Calculated properties

NaDyCu6O8 [Pm-3] by r²SCAN+U => formation energy -1.39 eV/atom
1T-TiTe2 [P-3m1] by r²SCAN+rVV10, with independent particles => film's extinction coefficient k at 365 nm 2.20, film's refractive index n at 365 nm 2.73
Cd2B2O5 (10-1) surface [P-1] by r2SCAN => surface energy 0.61 J/m2
Li2CdO2 [P-3m1] by HSE06 => calculated band gap 3.61 eV
AlSb [F-43m], temperature: 600 by r²SCAN+rVV10 => lattice thermal conductivity along c at 600 K by the Boltzmann equation in r2SCAN 22.84 W/(m K)
Ruddlesden–Popper Sr3Ti2O7 by r2SCAN => static dielectric constant 131.1; vs measured: static permittivity 57.9 (Ruddlesden-Popper n=2, ceramic, 300 K, dielectric measurement)
ordered In0.75Ga1.25O3 [Ia-3d] by HSE06 => calculated least direct gap 3.39 eV
RbPrO2 [R-3m] by r2SCAN (remark: 4f moments left out) => net magnetic moment 0.00 μB/atom
alpha-Ga4GeO8 by HSE06 => calculated least direct gap 4.27 eV, density 5.64 g/cm³, energy above competing phases -5 meV/atom
PdZn2 [Cmm2] by r²SCAN, for the best-conducting or the mean polarisation => energy of the lowest plasmon for the best-conducting or the mean polarisation 11.82 eV
Ti2CN [Imma] by PBEsol => formation energy -1.45 eV/atom
AcHg2O (10-3) surface [P21/m] by r2SCAN => surface energy 0.55 J/m2
Ba2ZnO3 (010) surface [C2/c] by r2SCAN => surface energy 0.63 J/m2
Ni6GaAs [P4/mmm] by r²SCAN, from the Fermi surface => mean plasma frequency 2.14 eV
ordered AgIn0.5Ga0.5TeSe (11-1) surface [C2] by r²SCAN+rVV10 => surface energy 0.44 J/m2
LaPd3H6 [R3] by r²SCAN, with independent particles => film's extinction coefficient k at 248 nm 1.68, film's refractive index n at 248 nm 2.22
Na2Sc(CO3)(PO4) [P21/m] by PBE0 => calculated least direct gap 7.49 eV, density 2.54 g/cm³, energy above competing phases 9 meV/atom
ordered GeSe0.25S0.75 [P-1] by r2SCAN => electronic permittivity by r2SCAN 11.21
CuMg2InSe4 [I-42m] by r2SCAN => calculated band gap 1.11 eV
Cs2AgNbTe4 [Fddd] by r²SCAN+rVV10 => density 5.06 g/cm³, energy above competing phases -17 meV/atom, cohesive energy 3.51 eV/atom
Zr3ON [R-3] by phonons alone in r²SCAN, at 300 K => mean free path of electrons at 300 K in r2SCAN 2.5 nm
chalcopyrite ZnGeSb2 [I-42d] by r²SCAN+rVV10 => density 5.65 g/cm³, energy above competing phases 15 meV/atom, cohesive energy 2.86 eV/atom
LaCu2In2 [C2/m] by PBEsol => calculated band gap 0.00 eV
orthorhombic LaInO3 [Pnma] by r²SCAN+rVV10 with independent particles and HSE06's gap, at 589 nm => birefringence at 589 nm, if that lies below the direct gap 0.032, refractive index at 589 nm, if that lies below the direct gap 2.09
BS [P63/mmc] by rev-vdW-DF2 => density 2.59 g/cm³, energy above competing phases 11 meV/atom
GdAsO4 [I41/amd] by HSE06 (remark: the magnetic order is undecided) => net magnetic moment 0.00 μB/atom
CsErO2 [P63/mmc] by a thermal average over PBEsol's bands (fitted to HSE06's) => electrons' conductivity mass on HSE06's bands 0.459 mₑ
La2CdGe3 [Pnma] by PBEsol => formation energy -0.71 eV/atom
ZnIn2SnP4 [I-42m] by r²SCAN+rVV10 => lattice thermal conductivity along a at 300 K by the Boltzmann equation in r2SCAN 39.71 W/(m K), lattice thermal conductivity along b at 300 K by the Boltzmann equation in r2SCAN 39.71 W/(m K), lattice thermal conductivity along c at 300 K by the Boltzmann equation in r2SCAN 39.73 W/(m K), free path beyond which half of the heat is carried at 300 K by the Boltzmann equation in r2SCAN 456.1 nm, mean lattice thermal conductivity with one isotope of each element at 300 K by the Boltzmann equation in r2SCAN 42.28 W/(m K), share of the heat-carrying phonons' scattering that is by four-phonon collisions at 300 K by the Boltzmann equation in r2SCAN 21.3 %
MgZrO3 [R3c] by r2SCAN => bulk modulus 161 GPa
La2PtGe [P21/m] by r2SCAN => formation energy -1.09 eV/atom
KTaSe3 [P63mc] by G0W0 from r²SCAN => lifetime of electrons at 2 eV by G0W0 3.7 fs, inelastic mean free path of electrons at 2 eV by G0W0 0.9 nm, inelastic mean free path of electrons at 5 eV by G0W0 1.2 nm, lifetime of holes at 2 eV by G0W0 2.7 fs, inelastic mean free path of holes at 2 eV by G0W0 0.8 nm